DFT results

At the r2SCAN level, Hf3Zr2Hg4C4 (R-3m, rhombohedral) shows a density ρ of 11.99 g cm⁻³, an energy relative to competing phases of 23 meV per atom, a cohesive energy of the solid of 5.56 eV atom⁻¹ and a D(E_F) of 0.43 per eV per atom. According to PBEsol, Mn4Ir7Ge6 (Im-3m, cubic) has a magnetic moment per atom of 0.00 μ_B/atom. At the HSE06 level, ThTi2O6 (C2/c, monoclinic) (non-spin-polarized) shows a volume of 12.1 Å3/atom. Experiment gives ThTi2O6 (C2/c) a volume of 12.11 Å³/atom (diffraction). At the r2SCAN level, ordered RhIn0.75Al0.25 (P2/m, monoclinic) shows a shear modulus of elasticity of 72 GPa and a tensile modulus of 190 GPa.